luzonite-type InGa$_3$P$_4$; PBEsol; harmonic average of the effective mass of holes over crystal directions: 0.198 m_e; Hill-averaged shear modulus G$_H$: 46.01 GPa; modulus of elasticity (Hill average): 115.7 GPa; highest Γ-point phonon frequency of the simulation cell: 357.1 cm-1; ΔH$_{mix}$ relative to InP (F-43m) and GaP (F-43m): 21.05 meV atom⁻¹; Poisson's ratio ν$_H$ in the Hill approximation: 0.257
ScYAlN3 [P3m1]; PBEsol (remark: without LO-TO splitting); highest phonon wavenumber at q = 0 (without LO–TO splitting): 662 cm-1
B2 SiRu; PET-OMAD-S (machine-learned potential); aggregate compressional wave velocity V$_P$: 6.784 km/s; S-wave velocity of the polycrystalline material: 3.610 km/s; elastic-constant Debye temperature T$_D$: 520.1 K
ScInN2 [P-4m2], +2.4% uniaxial strain along [001]; PBEsol; lowest optical-branch frequency at the BZ center (negative for an imaginary mode): 154.9 cm-1; mean phonon thermal conductivity κ$_{ph}$ at a temperature of 300 K: 54.59 W/(m K); 300 K lattice thermal conductivity (LTC) transverse to the c axis: 63.86 W/(m K); lattice thermal conductivity parallel to c (300 K): 36.05 W/(m K); average κ$_L$ at 300 K (isotopically pure): 54.86 W/(m K)
In$_2$PSb [P3m1]; PBE; V/N: 31.4 Å3/atom
AlB2-type TiB$_2$, ε_[1-100] = -2.4%, uniaxial; PBEsol; lowest optical-branch frequency at the BZ center (negative for an imaginary mode): 519.4 cm-1; e-ph coupling constant: 0.103; electronic MFP λ$_e$ (T = 300 K): 43.90 nm
Ag3OI [Pm-3m]; r²SCAN (remark: doubtful: it includes the strain energy of another functional's geometry); formation energy from the elements: -0.15 eV/atom
GaAlP$_2$ [P3m1]; PET-OMAD-S+D3(BJ) (machine-learned potential); mean phonon thermal conductivity κ$_{ph}$ at a temperature of 300 K: 45.80 W/(m K); 300 K lattice thermal conductivity (LTC) transverse to the c axis: 49.71 W/(m K); lattice thermal conductivity parallel to c (300 K): 37.98 W/(m K); average κ$_L$ at 300 K (isotopically pure): 46.96 W/(m K)
TaHfCN [P4/mmm]; r²SCAN; calculated bandgap: 0.00 eV
antifluorite Na$_2$Se, at 1 GPa; PBEsol; unit-cell parameter a: 6.679 angstrom; mass density: 2.785 g/cm3; mean distance to the closest neighbouring atom: 2.892 angstrom; shortest Na–X distance (X in the first shell): 2.892 angstrom; maximum first-shell Na–neighbour separation r$_{max}$: 2.892 angstrom; volumetric strain: -3.540 % [experiment: Na2Se (CaF2 type, Fm-3m) at ambient pressure: a = 6.82 Å; Na2Se (fluorite, Fm-3m) at ambient pressure: density 2.61 g/cm³ (X-ray)]
ScAlN$_2$ [P-4m2]; PBEsol; calculated minimum direct band gap: 2.845 eV
Ba3Al3SiGe2H3 [R3]; PBEsol; aggregate compressional wave velocity V$_P$: 4.842 km/s; S-wave velocity of the polycrystalline material: 2.998 km/s; elastic-constant Debye temperature T$_D$: 359.4 K
beta1-Ni$_3$Si; PBEsol (remark: doubtful: the average over energy may be far from the value at the Fermi level itself, and can even change the other way); DOS near E$_F$ (about ±0.2 eV): 0.554 states/eV per atom
wurtzite BP; revPBE+D3(BJ); calculated bandgap: 1.14 eV [experiment: BP (zinc blende, F-43m): band gap 2.0 eV]
2H-SnS$_2$, under biaxial strain of +2% in the (0001) plane, other dimensions fixed; LDA; harmonic average of the effective mass of holes over crystal directions: 0.378 m_e
Ti3Sb [Pm-3n]; PET-OMAD-S (machine-learned potential); Hill-averaged shear modulus G$_H$: 35.81 GPa; modulus of elasticity (Hill average): 96.97 GPa; single-crystal elastic constant C11: 191.2 GPa; single-crystal elastic constant C12: 70.56 GPa; single-crystal elastic constant C44: 24.89 GPa; Poisson's ratio ν$_H$ in the Hill approximation: 0.354
BN [F-43m], -3% uniaxial strain along [110], other dimensions held; HSE06; calculated minimum direct band gap: 10.15 eV [experiment: BN (hexagonal (h-BN), P63/mmc): smallest direct gap 6.4 eV (film, 300 K, photocurrent spectroscopy)]
hcp Lu; PBEsol; basal-plane ρ$_e$-ph at 300 K: 53.42 micro-ohm cm; phonon-induced electrical resistivity in the c direction at 300 K: 24.64 micro-ohm cm; e-ph coupling constant: 0.574; electronic MFP λ$_e$ (T = 300 K): 2.688 nm [experiment: resistivity 76.6 μΩ cm (in the basal plane, 295 K, handbook value), resistivity 34.7 μΩ cm (along c, 295 K, handbook value), electron–phonon coupling constant 0.31]
Cu$_3$InGa$_2$O$_6$ [C2/m]; PET-OMAD-S (machine-learned potential); V/N: 11.8 Å3/atom
defect chalcopyrite ZnAl$_2$Se$_4$; PBEsol+D3; V/N: 23.3 Å3/atom [experiment: volume 23.58 Å³/atom (diffraction)]
rock salt CaTe, at 1.5 GPa; PBE; harmonic average of the effective mass of holes over crystal directions: 0.304 m_e
CsBiSe$_2$ [R-3m]; r²SCAN; V/N: 34.3 Å3/atom
hexagonal diamond Si, at 8 GPa; SCC-DFTB (tight binding); harmonic average of the effective mass of holes over crystal directions: 0.261 m_e [experiment: Si (phase not stated) at ambient pressure: hole mass 0.16 m_e (lowest hole mass)]
rock-salt SrSe [Fm-3m], -1.6% uniaxial strain along [110]; PBE; calculated bandgap: 2.07 eV [experiment: unstrained SrSe (NaCl type, Fm-3m): band gap 3.81 eV (single crystal, 2 K, indirect, X conduction band to Gamma valence band)]
antifluorite Li$_2$Te; GW (G0W0@PBE); calculated minimum direct band gap: 4.615 eV
TiNbC$_2$ [R-3m]; r²SCAN; DOS near E$_F$ (about ±0.2 eV): 0.304 states/eV per atom; average Fermi velocity: 6.516 10⁵ m/s
MgHgS2 [P-4m2], +2% biaxial strain in the (001) plane, other dimensions held; PBE; calculated minimum direct band gap: 0.991 eV
AgInSe$_2$ [R-3m]; PBE; DOS near E$_F$ (about ±0.2 eV): 0.311 states/eV per atom; average Fermi velocity: 4.166 10⁵ m/s; single-crystal elastic constant C11: 95.65 GPa; single-crystal elastic constant C12: 42.11 GPa; single-crystal elastic constant C13: 45.84 GPa; single-crystal elastic constant C33: 81.30 GPa
AuSn3 [Pm-3m]; PBEsol (remark: without LO-TO splitting); highest phonon wavenumber at q = 0 (without LO–TO splitting): 122 cm-1
TiTaMoAl [P4mm]; r²SCAN; single-crystal elastic constant C33: 244.4 GPa; single-crystal elastic constant C44: 85.23 GPa; orientationally averaged unscreened plasma frequency: 3.075 eV; ab-plane unscreened plasma frequency: 3.016 eV; unscreened plasma frequency along c: 3.188 eV; directionally averaged resistivity–mean free path product: 20.64 10⁻¹⁶ Ω m²
MgZn2S3 [I-4m2]; PBEsol (remark: without LO-TO splitting); highest phonon wavenumber at q = 0 (without LO–TO splitting): 386 cm-1
antifluorite Rb$_2$Se; r²SCAN; electron effective mass: 0.33 m_e